DFT results

Compound  Symmetry  System  Functional  Remark  net magnetic moment μ [μB/atom]  measured
CoTiCl6  R-3  -  GGA-PBEsol  -  0.4  -
MnPt₆Zn  P4/mmm, #123  -  r²SCAN  -  0.5  -
Li₂MnSiSe₄  I4̄2m, #121  (001)-plane biaxial strain: +1.5%  r²SCAN  -  0.6  -
NpCl₄  I4₁/amd, #141  -  HSE  -  0.6  -
RhCuF₆  C2/m, #12  C2/m site ordering, fraction of unlike pairs = 33%  HSE  -  0.2  -
Nb₅Fe  P4/mmm, #123  -  TASK  -  0.1  -
CoPt₂  Immm, #71  parallel spin configuration  r²SCAN  -  0.9  -
TiIrCoCu  F-43m  -  DFT-LDA  -  0.1  -
HfVS2Se2  P-3m1  -  rVV10+SOC  -  0.2  -
ZrNi₄Sb  F4̄3m, #216  (001)-plane biaxial strain: +2.4%  HSE  -  0.2  -
UOsGa5  P4/mmm  +3% biaxial strain in the (100) plane  optB88-vdW+SOC  -  0.0  -
Co₄Ni₃Cu  P2/m, #10  -1% uniaxial deformation along [010]  GGA-PBEsol  -  1.0  -
NiMoO4  Cmcm  spins 90° spiral  HSE  -  0.0  -
CoPd3Ni4  I4/mmm  -  GGA-PBEsol  -  0.7  -
FeCoC  P2/m, #10  +−+− spin arrangement  GGA-PBEsol  -  0.0  -
Ni₃AuAl₂  P6/mmm, #191  with the lattice vectors of Ni₃AuIn₂  GGA-PBEsol  doubtful  0.0  -
KCr₂F₇  Cmmm, #65  with the lattice vectors of KTi₂F₇  HSE  -  0.6  -
TiNb₃SSe₇  Pm, #6  -  rev-vdW-DF2  doubtful: a missing or small moment may come from starting with too little spin, or none  0.1  -
ilmenite NiTiO₃  R3̄, #148  +2% [0001] uniaxial strain, lateral dimensions fixed  vdW-DF2  -  0.4  unstrained NiTiO3 (R-3): saturation moment per atom 0.446 μB (in a saturating field, 1.5 K, pulsed-field magnetisation)
Sr₂RuAlO₆  Fm3̄m, #225  (001)-plane biaxial strain: +2%  DFT-LDA  not the ground state  0.2  -
Na₂Fe₂OSe₂  I4/mmm, #139  ↑↑↓↓ spin order  DFT-LDA  -  0.0  -
ZrFeZn₅  P4/mmm, #123  -  GGA-PBEsol  -  0.3  -
CuFeBr2I2  P1  -  HSE03  -  0.0  -
Fe₂AlGe  P4/mmm, #123  P4/mmm site ordering, fraction of unlike pairs = 67%  GGA-PBEsol  -  0.0  -